Simulation summary

Compound & Space group & System & Theory & Remark & Result & measured \\
\hline
ordered Sn$_{0.25}$Ge$_{0.75}$S & Cm & - & HSE06@PBE & - & theoretical energy band gap 0.7 eV & Sn0.25Ge0.75S (Pnma): band gap = 1.4 eV (nanostructure, diffuse reflectance) \\
Pb2TiReO6 & Fm-3m, no. 225 & in the Ca2TiReO6 lattice & PBEsol & doubtful & electronic DOS in a window of about ±0.2 eV centered on the Fermi energy 0.402 states/eV per atom & - \\
WSiC$_2$ & P6$_3$mc & - & LDA & - & formation energy per atom 0.3 eV atom⁻¹ & - \\
thallium pyrovanadate & P$\bar{3}$m1 & ε = +2% along [1$\bar{1}$00], all other strain components zero & r2SCAN & - & reciprocal of the direction-averaged inverse hole effective mass 0.737 mₑ & - \\
gallium phosphate & Pnma & - & rSCAN & - & reciprocal of the direction-averaged inverse hole effective mass 1.865 mₑ & - \\
sulfur & P3$_2$21 & uniaxial [1$\bar{1}$00] strain of +1.5% & PBE+D3(BJ) & doubtful & a-axis lattice constant 4.319 Å & - \\
Nb3GeO8 & P4/mmm & - & r2SCAN & - & B$_0$ 180 GPa & - \\
ZrTi$_2$N$_3$ & P$\bar{3}$m1 & - & LDA & without LO-TO splitting & highest Γ-point phonon frequency 609 cm⁻¹ & - \\
vanadium carbide & Fm$\bar{3}$m & in the unit cell of TaC & PBEsol & - & electronic DOS in a window of about ±0.2 eV centered on the Fermi energy 0.765 states/eV per atom; average Fermi velocity 3.704 10⁵ m/s; G$_{VRH}$ 108.8 GPa; VRH Young's modulus 244.8 GPa; elastic constant C$_{11}$ 204.1 GPa; elastic constant C$_{12}$ 60.97 GPa & unstrained VC (Fm-3m): shear modulus = 163 GPa (polycrystal, 298 K), Young's modulus = 422 GPa \\
Ga2AlN3 & Cm & +1.5% biaxial strain in the (001) plane, other dimensions held & HSE06@PBE & - & theoretical energy band gap 3.6 eV & Ga2AlN3 (alloy, P63mc): band gap = 4.09 eV (film, photoluminescence peak) \\
Hf$_2$ZrMoN$_4$ & P3m1 & pressure: 10 GPa & revPBE & - & electronic DOS in a window of about ±0.2 eV centered on the Fermi energy 0.382 states/eV per atom & - \\
Na2HgO2 & I4/mmm & +2.4% biaxial strain in the (001) plane, other dimensions held & PBE & - & strain energy 3.861 meV per atom; average in-plane normal stress (+ tensile, − compressive) 1.712 GPa & - \\
Mg$_4$CBr$_4$ & I4/mmm & - & HSE06@PBE & - & theoretical energy band gap 1.8 eV & - \\
NaCuSc$_2$Te$_4$ & P4/mmm & - & PBE & - & lowest optical phonon frequency at Γ (imaginary shown as negative) -55.14 cm⁻¹ & - \\
Co$_3$PdGeSi$_3$ & Pm & in the unit cell of Pt$_3$PdGeSi$_3$ & PBE & - & electronic DOS in a window of about ±0.2 eV centered on the Fermi energy 0.499 states/eV per atom & - \\
As2Te3 & - & sheet & PBE+D3 & without LO-TO splitting & highest Γ-point phonon frequency 203 cm⁻¹ & - \\
B$_6$N$_5$P & P$\bar{6}$m2 & pressure: 8 GPa & rev-vdW-DF2 & - & cell volume per atom 9 Å3/atom & - \\
In2CuSn & P4/mmm & - & PET-OMat-S (machine-learned potential) & - & cell volume per atom 23 Å3/atom & - \\
Y$_4$Pd$_4$SiBi & P4/m & - & PBE & - & formation energy per atom -0.8 eV atom⁻¹ & - \\
Al8P3As5 & P2 & - & GFN1-xTB (tight binding) & - & B$_0$ 69 GPa & - \\
ScInTe$_3$ & P3m1 & - & PBE+D3(BJ) & without LO-TO splitting & highest Γ-point phonon frequency 288 cm⁻¹ & - \\
ordered Sc$_{0.5}$In$_{0.5}$N & P3m1 & - & HSEsol & - & theoretical minimum vertical band gap 2.295 eV & - \\
V2S5 & Cmmm & - & LDA & - & electronic DOS in a window of about ±0.2 eV centered on the Fermi energy 0.631 states/eV per atom; spin polarisation of the electronic states near the Fermi level 11.27 %; maximum spin magnetic moment on a single atom 0.427 μ_B & - \\
ordered Sn$_{0.25}$Si$_{0.75}$ & P$\bar{4}$m2 & - & PBEsol & doubtful: the gap is so narrow that the bands may be crossed or inverted & theoretical energy band gap 0.1 eV & - \\
ordered Sn$_{0.25}$Si$_{0.25}$Ge$_{0.5}$ & Cm & - & PBE & doubtful: the gap is so narrow that the bands may be crossed or inverted & theoretical minimum vertical band gap 0.116 eV & - \\
CsRbFCl & P4mm & - & vdW-DF-cx & - & effective mass of electrons 0.45 mₑ & - \\
elpasolite Rb$_2$KVF$_6$ & - & uniaxial [111] strain of -1.2% & PBEsol & - & a-axis lattice constant 8.838 Å; crystallographic density D$_x$ 3.608 g/cm^3; mean NN distance 2.220 Å; shortest center-to-vertex distance in the Rb coordination polyhedron 3.085 Å; longest Rb–neighbour distance in the first coordination sphere 3.155 Å; average transverse strain 0.490 % & unstrained Rb2KVF6 (Fm-3m): a = 8.855 Å; unstrained Rb2KVF6 (elpasolite, Fm-3m): density = 3.59 g/cm³ (powder) \\
CsCuBr3 & C2221 & - & r2SCAN & - & longest Cu–neighbour distance in the first coordination sphere 2.522 Å & - \\
Sc$_2$InAlO$_6$ & R3 & - & MACE-MPA-0 (machine-learned potential) & - & formation energy per atom -3.0 eV atom⁻¹ & - \\
AuInO$_3$ & C2/c & biaxially strained by -1% in the (010) plane & PBE & - & effective mass of electrons 1.04 mₑ & - \\
InTe$_2$ & P$\bar{3}$m1 & - & r2SCAN & - & electronic DOS in a window of about ±0.2 eV centered on the Fermi energy 0.550 states/eV per atom & - \\
ordered InP$_{0.4}$As$_{0.6}$ & Imm2 & - & PET-MAD-S 1.6 (machine-learned potential) & - & G$_{VRH}$ 26.37 GPa; VRH Young's modulus 68.88 GPa; isotropic Poisson ratio (VRH) 0.306; estimated Vickers hardness (empirical correlation) 3.982 GPa; polycrystalline longitudinal elastic wave velocity v$_l$ 4.244 km s⁻¹; S-wave velocity of the polycrystalline material 2.244 km s⁻¹ & - \\